Simulation summary

Within DFT-r2SCAN, MoLuN₃ [No. 63] is found to have a heat of formation of -1.09 eV atom⁻¹.

Within r2SCAN+D3(BJ)-ATM, AgCaBaNaBr₆ [No. 146] is found to have an average electron effective mass of 0.40 mₑ.

Within DFT-r2SCAN, Ba2AlTaO6 [Fm-3m] (at 4 GPa) is found to have a unit-cell edge length a of 7.917 angstrom, a density ρ of 7.744 g/cm3, a nearest-neighbor distance averaged over all atoms of 2.131 angstrom, a d_min(Ba–first shell) of 2.799 angstrom, a maximum distance from Ba to its first-shell neighbors of 2.799 angstrom and a volume change of -2.115 %.

CuIrSr₂ [No. 160] was studied in DFT-PBEsol, where its average DOS within approximately ±0.2 eV of the Fermi level equals 0.578 states/eV per atom, its mean magnitude of the group velocity on the Fermi surface equals 2.396 10⁵ m/s, its polycrystalline shear modulus in the Voigt-Reuss-Hill approximation equals 12.90 GPa, its E_Hill equals 33.81 GPa, its elastic stiffness coefficient c11 equals 88.88 GPa and its elastic stiffness coefficient c12 equals 35.96 GPa.

Within r2SCAN+SOC, Ga₅P₂As₂Sb [No. 160] is found to have a heat of formation of -0.39 eV atom⁻¹.

Within HISS, GaCo₂Ru [No. 225] is found to have a theoretical band-gap energy of 0.00 eV.

zinc blende HgS was studied in AM05, where its volume per atom equals 25.8 A^3/atom. Measurements on it find a volume of 25.05 Å³/atom (diffraction).

Within DFT-r2SCAN, Ba3Lu4O9 [R3] (-1.2% biaxial strain in the (10-10) plane) is found to have a lowest ω_opt(Γ) (< 0 if imaginary) of 40.64 cm-1, an average ε∞ of 4.035 and a directionally averaged long-wavelength refractive index of 2.009.

beta-GaS (uniaxially strained by +1% along [112̄0]) was studied in rVV10 (remark: without LO-TO splitting), where its maximum zone-center phonon frequency (no LO-TO splitting) equals 341 cm-1. When unstrained GaS (layered hexagonal, P63/mmc) is measured, the highest zone-centre phonon is 359 cm⁻¹ (Raman spectroscopy).

AlGaOs [No. 107] was studied in DFT-r2SCAN, where its volume per atom equals 13.9 A^3/atom.

AlGaIn₂Te₄ [No. 5] was studied in PET-MAD-S 1.6 (machine-learned potential), where its heat of formation equals -0.38 eV atom⁻¹.

Within DFT-HSE06, Al₃AgY₄ [No. 139] is found to have a volume per atom of 23.8 A^3/atom.